With HSE12, we obtain for FeCo₅Pd₂(112̄0) surface [P3m1, #156] (slab thickness = 5.1 Å) (remark: doubtful: the cells may be in different spin or electronic states, so their differences needn't come from the stated change) a work function of 4.42 eV. Calculations on the (010) surface of ScZr5N6 [C2/m] (9.6 Å film) with HSE06 yield a work function of 2.36 eV. With PBEsol, we obtain for the (11-20) surface of ZrTi2Pt3Si3 [P3m1] (6.3 Å film) a work function of 4.13 eV. With LDA, we obtain for Bi₅Se₈(001) surface [F4̄3m, #216] (slab thickness = 11.9 Å) a work function of 5.39 eV. With PBEsol, we obtain for Ta₄CN(010) surface [C2/m, #12] (slab thickness = 6.2 Å) a work function of 3.75 eV. Calculations on BaPd₂Au(101̄0) surface [R3̄m, #166] (slab thickness = 5.3 Å) with HSE06 yield a work function of 3.32 eV. Calculations on Nb₄SnSe₈(001) surface [F4̄3m, #216] (slab thickness = 15.8 Å) with r²SCAN yield a work function of 4.59 eV. Calculations on RhNi₂Zn₃(101) surface [P4/mmm, #123] (slab thickness = 5.5 Å) with AM05 yield a work function of 4.20 eV. With HSE03, we obtain for YbFe₄Ge₂(100) surface [P4₂/mnm, #136] (slab thickness = 7.1 Å) (remark: doubtful) a work function of 4.47 eV. Calculations on Ti₈Ta(110) surface [I4/mmm, #139] (slab thickness = 18.4 Å) with vdW-DF-C09 yield a work function of 3.46 eV. Calculations on a thin film exposing the (0001) face of Co₃Pd (approximately 8 Å thick) with TM yield a work function of 5.00 eV. Calculations on Cu₂SiSe₃(010) surface [Imm2, #44] (slab thickness = 11.5 Å) with PBEsol yield a work function of 4.52 eV. Calculations on a (10-10) film of TiCoGe (about 10 Å thick (on the ordered crystal's own axes), with Pd for the outermost Co) with LDA yield a work function of 5.06 eV. Calculations on YAlSi₂(101̄1) surface [P3̄m1, #164] (slab thickness = 6.7 Å) with r²SCAN+SOC yield a work function of 4.32 eV. Calculations on Zr₂Rh₂Au(100) surface [P4/mbm, #127] (slab thickness = 3.7 Å) with HISS yield a work function of 3.91 eV. Calculations on TaV₂Ru(110) surface [F4̄3m, #216] (slab thickness = 6.5 Å) with r²SCAN+SOC yield a work function of 4.68 eV. With PBEsol, we obtain for TiTa₂NbC₄(110) surface [P4/mmm, #123] (slab thickness = 8.8 Å) a work function of 3.67 eV. Calculations on SrMgAgSn₂(100) surface [I4̄m2, #119] (slab thickness = 13.8 Å) with PBEsol yield a work function of 3.58 eV. With vdW-DF2, we obtain for the (11-20) surface of Ru2Rh2Co3 [R3m] (5.2 Å film) a work function of 4.95 eV. Calculations on the (010) surface of V5Co [Cmmm] (6.1 Å film) with PBEsol yield a work function of 4.91 eV. Calculations on the (10-10) surface of MgCu3Ga2 [P63/mmc] (10.8 Å film) with HSE06 yield a work function of 4.57 eV. With BLYP, we obtain for trigonal Te(0001) surface (slab thickness = 4.0 Å) (remark: doubtful) a work function of 3.76 eV. Measurements on Te (P3121) find a work function of 4.95 eV. Calculations on EuCd₂Sb₂(0001) surface [P3̄m1, #164] (slab thickness = 14.9 Å) with r²SCAN yield a work function of 3.66 eV. With PBEsol, we obtain for Sc₂Ge(001) surface [P4/nmm, #129] (slab thickness = 14.8 Å) a work function of 3.15 eV.